formula, symmetry, observed, method, vibrationally corrected PBEsol equilibrium volume at 300 K [Å³/atom]
cubic PdP3, Im-3, -, "PBEsol, at 300 K with vibrations", 16.83
orthorhombic Mn4BeB4, Immm, -, "PBEsol, at 300 K with vibrations", 7.99
hexagonal AgZn3, P6_3/mmc, -, "PBEsol, at 300 K with vibrations", 14.84
CaScReH6, F-43m, -, "PBEsol, at 300 K with vibrations", 9.45
tetragonal YB2C2, P4/mbm, -, "PBEsol, at 300 K with vibrations", 10.07
tetragonal HgTl3Bi, I4mm, -, "PBEsol, at 300 K with vibrations", 29.25
xenotime ErPO4, -, volume 11.73 Å³/atom (diffraction), "PBEsol, at 300 K with vibrations", 11.67
orthorhombic Tb2HgTl3, Cmmm, -, "PBEsol, at 300 K with vibrations", 25.75
orthorhombic BaTb2MgO5, Immm, -, "PBEsol, at 300 K with vibrations", 13.87
tetragonal DyTl2In, P4/mmm, -, "PBEsol, at 300 K with vibrations", 25.29
B1 TmSb, -, volume 29.65 Å³/atom (diffraction), "PBEsol, at 300 K with vibrations", 27.71
orthorhombic Y3Ru, Pnma, -, "PBEsol, at 300 K with vibrations", 25.92